Benchmark for Sr5Co2N4 (P4/ncc)

### Volume
| source | value | notes |
|---|---|---|
| r²SCAN | 21.05 Å³/atom | calculated |
| measured | 21.27 Å³/atom | 295 K, diffraction |